First-principles data

| Formula | Symmetry | Case | Theory | Remark | Result | experimental value |
|---|---|---|---|---|---|---|
| Sn6SSe5 | C2/m | - | PBEsol | - | formation enthalpy -0.4 eV per atom | - |
| monoclinic AgSbS2 | P2/c, monoclinic | - | PBEsol | - | volume 21 Å³/atom | AgSbS2 (C2/c): volume 23.17 Å³/atom (diffraction) |
| PdCu5 | Cmmm | (100) surface, 5.5 Å film | optB88-vdW | - | work function φ 4.8 eV | - |
| hexagonal LiBeAs | P63mc, hexagonal | Vac_As[0], 72-site supercell, all Δμ = 0 relative to the elemental phases | PET-OMat-S (machine-learned potential) | - | E_form 3.5 eV | - |
| rhombohedral Mg4Ta3MnN8 | R-3m, rhombohedral | Vac_Mg[0] (site 2 of 2), 32-atom simulation cell | HSE06 | - | D(E) averaged from about 0.4 eV below to about 0.4 eV above EF 0.064 states/eV per atom; near-EF spin polarization 60.36 %; net spin magnetisation per cell 9.905 μB; maximum spin magnetic moment on a single atom 4.203 μB | - |
| trigonal ordered In0.25Al0.75P0.625As0.375 | P3m1, trigonal | Vac_In[0] (next to 4 P), 64-atom simulation cell | MS1 | doubtful | net spin magnetisation per cell 1.069 μB | - |
| triclinic ordered Ga2Te2.5Se0.5 | P1, triclinic | - | r2SCAN | - | theoretical bandgap energy 1.1 eV | - |
| rhombohedral Ga4Al3P7 | R3, rhombohedral | O_P (site 3 of 3), sublattice concentration 1/21 | rev-vdW-DF2 | doubtful: it includes the strain energy of another functional's geometry | substitutional energy -0.7 eV | - |
| trigonal ordered Mg0.25Zn0.75S0.25Se0.75 | P3m1, trigonal | Li_i[0], 32-site supercell, all Δμ = 0 relative to the elemental phases | r2SCAN | - | E_form 0.9 eV | - |
| orthorhombic Pt3B | P2221, orthorhombic | H_i[0], supercell size: 32 atoms, chemical potential limit: Pt-rich | HSE06 | doubtful: it includes the strain energy of another functional's geometry | E_form 0.1 eV | - |
| tetragonal NbPt3Al2 | P4/mmm, tetragonal | (101) surface, film 8.2 angstroms in thickness | r2SCAN | - | D(E) averaged from about 0.2 eV below to about 0.2 eV above EF 0.419 states/eV per atom | - |
| orthorhombic Mg8Ag2In | Imm2, orthorhombic | (010) surface, film 21.3 angstroms in thickness | HSE06 | doubtful | work function φ 3.8 eV | - |
| A15 Mo3Pt | Pm-3n, cubic | Sn_Pt, sublattice concentration 1/8 | LDA | - | D(E) averaged from about 0.4 eV below to about 0.4 eV above EF 0.946 states/eV per atom | - |
| cubic TaGe | P213, cubic | (001) surface, film 12.7 angstroms in thickness | r2SCAN+SOC | - | work function φ 4.2 eV | - |
| trigonal Zr6PdBi2 | P31m, trigonal | Vac_Zr[0] (13-fold site), 27-site supercell, all Δμ = 0 relative to the elemental phases | optB88-vdW | doubtful: it includes the strain energy of another functional's geometry | E_form 1.9 eV | - |
| tetragonal La4PSe2S | I4/mmm, tetragonal | - | SevenNet-l3i5 (machine-learned potential) | - | Debye temperature from elastic constants 257.1 K | - |
| half-Heusler HfIrSb | - | Nb_Hf, sublattice concentration 1/16 | r2SCAN+D3(BJ) | - | net spin magnetisation per cell 0.926 μB; maximum spin magnetic moment on a single atom 0.593 μB | - |
| orthorhombic Ni3AgCu4 | Pmm2, orthorhombic | Cd_Ag, sublattice concentration 1/4 | PBEsol | - | substitutional energy -0.3 eV | - |
| trigonal MgHgCdTe3 | P3m1, trigonal | Cu_Cd (site 2 of 2), 16.7% Cu-doped | r2SCAN | - | theoretical gap between the highest occupied and lowest unoccupied levels 0.000 eV | - |
| Zn2TiO4 | P4322 | Cu substituting for Zn (6-fold site), 1 in 8 | r2SCAN+D3(BJ) | - | net spin magnetisation per cell 1 μB; maximum spin magnetic moment on a single atom 0.676 μB | - |
| rhombohedral ordered Sc2Sn0.25Ge0.75Se | R-3m, rhombohedral | - | LDA | doubtful: it includes the strain energy of another functional's geometry | formation energy referenced to the R-3m phases of Sc2GeSe and Sc2SnSe 14.57 meV/atom | - |
| HfSb3 | Cmcm | - | LDA | - | D(E) averaged from about 0.4 eV below to about 0.4 eV above EF 0.390 states/eV per atom | - |
| orthorhombic BaSrAu3 | Amm2, orthorhombic | - | r2SCAN | - | Sr–neighbour distance averaged over the 7 closest atoms 3.349 angstrom | - |
| ZrNbMn4 | P-3m1 | - | MS1 | doubtful: it includes the strain energy of another functional's geometry | formation enthalpy 0.0 eV per atom | - |
| tetragonal LaAuZn2Ge | I4mm, tetragonal | Ni_Au, sublattice concentration 1/5 | PBEsol | - | D(E) averaged from about 0.4 eV below to about 0.4 eV above EF 0.413 states/eV per atom | - |
| orthorhombic Ba3O | Cmme, orthorhombic | (110) surface, film 12.0 angstroms in thickness | TM | - | D(E) averaged from about 0.2 eV below to about 0.2 eV above EF 1.250 states/eV per atom | - |
| W3S4Te2 | Cm | - | rev-vdW-DF2 | doubtful: it includes the strain energy of another functional's geometry | formation enthalpy -0.6 eV per atom | - |
| alpha-YC2 | - | - | r2SCAN+rVV10 | - | formation enthalpy -0.4 eV per atom | formation enthalpy -26 kcal/mol (298.15 K) |
| rhombohedral MnPt2Al4 | R-3m, rhombohedral | - | BEEF-vdW | - | net magnetic moment μ 0.3 μB per atom | - |
| trigonal ordered ZnSe0.5Te0.5 | P3m1, trigonal | Vac_Zn[0] (site 6 of 8), 48-site supercell, all Δμ = 0 relative to the elemental phases | r2SCAN | - | E_form 2.3 eV | - |
| hexagonal CrMo2CN2 | P-6m2, hexagonal | - | PBEsol | - | incompressibility 374 GPa | - |
| W | Pm-3n | - | r2SCAN | doubtful | D(E) averaged from about 0.2 eV below to about 0.2 eV above EF 0.285 states/eV per atom | - |